Computed values

Zr2VRu3Si3 [Amm2]
functional: MACE-MPA-0 (machine-learned potential)
remark: without LO-TO splitting
ω_max(Γ): 405 cm-1

ZnCdMgS₃ [P3m1]
functional: DFT (PBEsol)
remark: without LO-TO splitting
ω_max(Γ): 369 cm-1

GaBAs₂ [R3m]
functional: PBE+D3
remark: without LO-TO splitting
ω_max(Γ): 633 cm-1

Al₂LuYO₆ [P3̄m1]
functional: MACE-MPA-0 (machine-learned potential)
remark: without LO-TO splitting
ω_max(Γ): 824 cm-1

rock-salt CdO, at p = 6 GPa
functional: DFT (PBEsol)
remark: without LO-TO splitting
ω_max(Γ): 287 cm-1
measured: CdO (rocksalt, Fm-3m) at ambient pressure: highest zone-centre phonon 262 cm⁻¹ (infrared measurements)

wurtzite InSb [P63mc]
functional: DFT (PBE)
remark: without LO-TO splitting
ω_max(Γ): 166 cm-1
measured: InSb (zinc blende, F-43m): highest zone-centre phonon 180 cm⁻¹ (Raman spectroscopy)

LiAuSe [P63/mmc], on the lattice of LiAuTe
functional: DFT (PBEsol)
remark: without LO-TO splitting
ω_max(Γ): 181 cm-1

PbSnSSe [P4/mmm], -1% uniaxial strain along [110]
functional: DFT-LDA
remark: without LO-TO splitting
ω_max(Γ): 123 cm-1

TiPBr [P-6m2], +0.75% biaxial strain in the (0001) plane
functional: vdW-DF2
remark: without LO-TO splitting
ω_max(Γ): 396 cm-1

3R-MoSe₂, under biaxial strain of +1.5% in the (0001) plane
functional: GFN1-xTB (tight binding)
remark: doubtful: it relaxed to a cell whose proportions differ from the given one's by over 8%; without LO-TO splitting
ω_max(Γ): 285 cm-1
measured: MoSe2 (2H, P63/mmc): highest zone-centre phonon 353 cm⁻¹ (few layers, film, 2 layers, 300 K, confocal Raman)

Al₂CuCo [P4/mmm]
functional: DFT (PBEsol)
remark: without LO-TO splitting
ω_max(Γ): 363 cm-1

Hf3VO8 [C2/m]
functional: SevenNet-l3i5 (machine-learned potential)
remark: without LO-TO splitting
ω_max(Γ): 770 cm-1